{"compound": "cesium lutetium selenide CsLuSe2", "space_group": "R-3m, #166", "method": "SevenNet-l3i5 (machine-learned potential)", "average volume per atom [Å3/atom]": 31.9}
{"compound": "In2PAs", "space_group": "P-4m2", "method": "r2SCAN+rVV10", "average volume per atom [Å3/atom]": 26.8}
{"compound": "WSeS (tungsten sulfoselenide)", "space_group": "R3m, #160", "system": "4/4 superlattice", "method": "PBE+D3(BJ)", "average volume per atom [Å3/atom]": 18.6}
{"compound": "scandium gallium indium oxide ScGaIn2O6", "space_group": "P-6m2, #187", "system": "1/1 superlattice", "method": "DFT-PBEsol", "average volume per atom [Å3/atom]": 12.2}
{"compound": "MnNiSeTe", "space_group": "P3m1, #156", "method": "DFT (LDA)", "average volume per atom [Å3/atom]": 17.3}
{"compound": "cesium rubidium tin bromide CsRbSn2Br6", "space_group": "P4/mmm, #123", "system": "1/1 superlattice", "method": "DFT (LDA)", "average volume per atom [Å3/atom]": 36.7}
{"compound": "intermetallic AuCuSn", "space_group": "I4/mmm, #139", "method": "DFT-PBEsol", "average volume per atom [Å3/atom]": 17.7}
{"compound": "bismuth iron ruthenium oxide Bi2FeRuO6", "space_group": "R3, #146", "system": "1/1 superlattice", "method": "SevenNet-0 (machine-learned potential)", "average volume per atom [Å3/atom]": 13.2}
{"compound": "ordered Al0.5Ga0.5N", "space_group": "P3m1, #156", "system": "4/4 superlattice", "method": "SevenNet-0+D3(BJ) (machine-learned potential)", "average volume per atom [Å3/atom]": 10.9}
{"compound": "cadmium mercury selenide CdHg2Se3", "space_group": "C2, #5", "method": "DFT-PBEsol", "average volume per atom [Å3/atom]": 25.3}
{"compound": "palladium platinum germanide PdPtGe2", "space_group": "Pmc21, #26", "system": "1/1 superlattice", "method": "MACE-MPA-0 (machine-learned potential)", "average volume per atom [Å3/atom]": 16.6}
{"compound": "ordered Cs0.5Rb0.5O", "space_group": "Pmmn, #59", "system": "1/1 superlattice", "method": "MACE-MPA-0+D3(BJ) (machine-learned potential)", "average volume per atom [Å3/atom]": 25.2}
{"compound": "Sc2CdHgIn2C4", "space_group": "P-4m2, #115", "system": "1/1 superlattice", "method": "DFT-PBE", "average volume per atom [Å3/atom]": 17.5}
{"compound": "Cd2ZnHgS2Se2", "space_group": "P3m1, #156", "system": "3/3 superlattice", "method": "DFT-PBE", "average volume per atom [Å3/atom]": 26.6}
{"compound": "B4N2AsP", "space_group": "R3m, #160", "system": "1/1 superlattice", "method": "DFT (LDA)", "average volume per atom [Å3/atom]": 9.0}
{"compound": "cubic BZO", "method": "rigid-ion Morse (force field)", "average volume per atom [Å3/atom]": 14.8, "experiment": "volume = 14.73 Å³/atom (diffraction)"}
{"compound": "zinc-blende GaSb", "space_group": "F-43m", "method": "PET-OMat-S (machine-learned potential)", "average volume per atom [Å3/atom]": 30.0}
{"compound": "zirconium titanium niobium nitride ZrTiNbN3", "space_group": "P3m1, #156", "method": "PET-OMAD-S (machine-learned potential)", "average volume per atom [Å3/atom]": 10.5}
{"compound": "intermetallic AgCuSn", "space_group": "I4/mmm, #139", "method": "DFT-r2SCAN", "average volume per atom [Å3/atom]": 18.4}
{"compound": "ordered Cs0.5Rb0.5Br", "space_group": "P4/mmm, #123", "system": "4/4 superlattice", "method": "DFT-r2SCAN", "average volume per atom [Å3/atom]": 37.8}
{"compound": "intermetallic AgPb", "space_group": "P4/mmm, #123", "system": "3/3 superlattice", "method": "PET-OMat-S (machine-learned potential)", "remark": "doubtful: it relaxed to a cell whose proportions differ from the given one's by over 8%", "average volume per atom [Å3/atom]": 24.7}
{"compound": "ordered AlP0.5As0.5", "space_group": "P-4m2, #115", "method": "DFT-PBEsol", "average volume per atom [Å3/atom]": 21.7}
{"compound": "ordered Mg0.5Cd0.5S", "space_group": "I-42d, #122", "method": "PET-OMAD-S (machine-learned potential)", "average volume per atom [Å3/atom]": 23.6}
{"compound": "intermetallic LiSc", "space_group": "P4/nmm, #129", "system": "4/4 superlattice", "method": "CHGNet 0.3.0 (machine-learned potential)", "average volume per atom [Å3/atom]": 22.3}